Calculated properties

InCuFe2Se4 in I-42m, Zn substituting for In, 1 in 4 / DFT (r2SCAN) / a 5.640 Å / c 11.58 Å / average bond length at the dopant site (4 nearest neighbors) 2.458 Å / atomic volume change ΔΩ/Ω_0 -1.892 %
Cd₅SeTe₄ in I4̄m2, No. 119, phosphorus at the tellurium position (site 2 of 2), 1 in 12 / DFT (r2SCAN) / a 4.535 Å / c 32.21 Å / average bond length at the dopant site (4 nearest neighbors) 2.512 Å / atomic volume change ΔΩ/Ω_0 -2.242 %
Co₂AgCu₂ in P3m1, No. 156, zinc at the cobalt position (site 4 of 4), 25% Zn / DFT-PBEsol / a 2.611 Å / c 21.02 Å / average bond length at the dopant site (12 nearest neighbors) 2.592 Å / atomic volume change ΔΩ/Ω_0 2.142 %
Sr₃AlO₄F in I4/mcm, No. 140, potassium at the strontium position (10-fold site), 1 in 12 / DFT (r2SCAN) / a 6.829 Å / c 11.13 Å / average bond length at the dopant site (10 nearest neighbors) 2.960 Å / atomic volume change ΔΩ/Ω_0 1.567 %
LaPt₄Ag in F4̄3m, No. 216, nickel at the platinum position, 1 in 16 / DFT (r2SCAN) / a 7.607 Å / average bond length at the dopant site (6 nearest neighbors) 2.602 Å / atomic volume change ΔΩ/Ω_0 -1.185 %
ZnSe in P4₂/mnm, No. 136 / DFT (r2SCAN) / a 6.890 Å / c 4.029 Å
SrSi₆ in Cmcm, No. 63 / DFT (r2SCAN) / a 4.467 Å / cell parameter along the b axis 10.28 Å / c 11.76 Å [measured: b = 10.256, c = 11.698 Å (293 K, Guinier X-ray powder diffraction, on the paper's own axes)]
TiCu₂Al₄ in R3m, No. 160, scandium at the titanium position, 1 in 4 / DFT (r2SCAN) / a 2.833 Å / c 45.39 Å / average bond length at the dopant site (12 nearest neighbors) 2.867 Å / atomic volume change ΔΩ/Ω_0 1.621 %
Sn₂Ge₉Si₅ in Cm, No. 8, gallium at the germanium position (site 2 of 9), 1 in 27 / DFT (r2SCAN) / a 6.963 Å / cell parameter along the b axis 4.020 Å / c 26.69 Å / average bond length at the dopant site (4 nearest neighbors) 2.498 Å / atomic volume change ΔΩ/Ω_0 -0.176 %
Mg₅Sc₃ in Cmmm, No. 65 / DFT (r2SCAN) / a 7.344 Å / cell parameter along the b axis 10.05 Å / c 4.990 Å
Nb₃V₂C₂N₃ in P3m1, No. 156, molybdenum at the niobium position (site 1 of 3), 1 in 12 / DFT (r2SCAN) / a 2.910 Å / c 13.86 Å / average bond length at the dopant site (6 nearest neighbors) 2.198 Å / atomic volume change ΔΩ/Ω_0 -0.541 %
PbSnTe₂ in R3m, No. 160 / DFT (r2SCAN) / a 4.453 Å / c 24.68 Å
Mg₉Si₅ in P6₃/m, No. 176, lithium at the silicon position (site 2 of 3), 1 in 10 / DFT (r2SCAN) / a 7.172 Å / c 12.25 Å / average bond length at the dopant site (7 nearest neighbors) 2.843 Å / atomic volume change ΔΩ/Ω_0 0.544 %
c-Hf₃N₄ / DFT-PBEsol / a 6.652 Å [measured: a = 6.701 Å (Th3P4 type)]
CaMgSn in P4/nmm, No. 129, germanium at the tin position, 1 in 8 / DFT (r2SCAN) / a 4.598 Å / c 7.662 Å / average bond length at the dopant site (9 nearest neighbors) 3.094 Å / atomic volume change ΔΩ/Ω_0 -1.732 %
trigonal Na₃InCl₆, sulfur at the chlorine position, 1 in 24 / hybrid DFT (HSE06) / a 6.960 Å / c 12.59 Å / average bond length at the dopant site (4 nearest neighbors) 2.867 Å / atomic volume change ΔΩ/Ω_0 0.562 %
ZnIn6SiN8 in P-42m, Sn substituting for Si, 1 in 4 / DFT (r2SCAN) / a 4.868 Å / c 9.714 Å / average bond length at the dopant site (4 nearest neighbors) 2.069 Å / atomic volume change ΔΩ/Ω_0 1.664 %
Rb2NaInI4 in P2/m, Br substituting for I (next to 2 In, 1 Na and 3 Rb), 1 in 16 / hybrid DFT (HSE06) / a 8.692 Å / cell parameter along the b axis 4.995 Å / c 8.739 Å / average bond length at the dopant site (6 nearest neighbors) 3.422 Å / atomic volume change ΔΩ/Ω_0 -1.060 %
GaAl₅PAs₅ in Pmm2, No. 25, silicon at the phosphorus position, 1 in 4 / DFT (r2SCAN) / a 4.001 Å / cell parameter along the b axis 3.982 Å / c 16.99 Å / average bond length at the dopant site (4 nearest neighbors) 2.427 Å / atomic volume change ΔΩ/Ω_0 0.511 %
β-In₂S₃, selenium at the sulfur position (site 1 of 3), 1 in 24 / DFT (r2SCAN) / a 7.697 Å / c 32.71 Å / average bond length at the dopant site (4 nearest neighbors) 2.707 Å / atomic volume change ΔΩ/Ω_0 0.708 %
HfSnS₃Se in Imm2, No. 44 / DFT (r2SCAN) / a 7.352 Å / cell parameter along the b axis 7.502 Å / c 10.67 Å
stibnite Sb₂S₃, germanium at the sulfur position (2-fold site), 1 in 24 / r2SCAN+rVV10 / a 11.52 Å / cell parameter along the b axis 3.857 Å / c 11.31 Å / average bond length at the dopant site (2 nearest neighbors) 2.536 Å / atomic volume change ΔΩ/Ω_0 1.738 %
TaGaOBr₄ in P1, No. 1 / rev-vdW-DF2 / a 3.870 Å / cell parameter along the b axis 6.894 Å / c 7.418 Å / crystal density 5.350 g/cc / mean nearest-neighbour distance 2.474 Å / average distance between each Br atom and its closest neighbour 2.559 Å
Y₄C₅ in Pbam, No. 55, lanthanum at the yttrium position (5-fold site), 1 in 16 / DFT (r2SCAN) / a 6.628 Å / cell parameter along the b axis 12.01 Å / c 3.686 Å / atomic volume change ΔΩ/Ω_0 1.284 %
PdAgZnIn in F4̄3m, No. 216 / DFT (r2SCAN) / a 6.435 Å / crystal density 9.835 g/cc / mean nearest-neighbour distance 2.786 Å / min. internuclear distance 2.786 Å
InGaAs₂ in Amm2, No. 38, tin at the arsenic position (next to 1 As and 5 In), 1 in 24 / DFT-PBEsol / a 16.62 Å / cell parameter along the b axis 5.507 Å / c 5.587 Å / average bond length at the dopant site (6 nearest neighbors) 2.890 Å / atomic volume change ΔΩ/Ω_0 0.993 %
NiBi₂PtO₆ in R3, No. 146 / hybrid DFT (HSE06) / a 5.621 Å / c 13.74 Å
Y₂RuIr₃Si₄ in C222, No. 21, indium at the silicon position (site 2 of 3), 1 in 12 / DFT (r2SCAN) / a 5.896 Å / cell parameter along the b axis 5.917 Å / c 9.686 Å / average bond length at the dopant site (4 nearest neighbors) 2.609 Å / atomic volume change ΔΩ/Ω_0 1.891 %
Zn₂SeTe in P4̄m2, No. 115, antimony at the selenium position, 1 in 8 / DFT (r2SCAN) / a 4.186 Å / c 5.902 Å / average bond length at the dopant site (4 nearest neighbors) 2.583 Å / atomic volume change ΔΩ/Ω_0 1.161 %
SnSb₂Te₄ in R3̄m, No. 166, platinum at the antimony position, 12.5% Pt / r2SCAN+rVV10 / a 4.298 Å / c 41.51 Å / average bond length at the dopant site (6 nearest neighbors) 2.793 Å / atomic volume change ΔΩ/Ω_0 -2.997 %
Fe₃CoNi in P4mm, No. 99 / DFT-PBEsol / a 2.453 Å / c 17.85 Å / crystal density 8.819 g/cc / mean nearest-neighbour distance 2.449 Å / min. internuclear distance 2.437 Å
B20 RuGe in P2₁3, No. 198, chlorine at the germanium position, 25% Cl / DFT (r2SCAN) / a 4.941 Å / average bond length at the dopant site (13 nearest neighbors) 2.897 Å / atomic volume change ΔΩ/Ω_0 5.451 %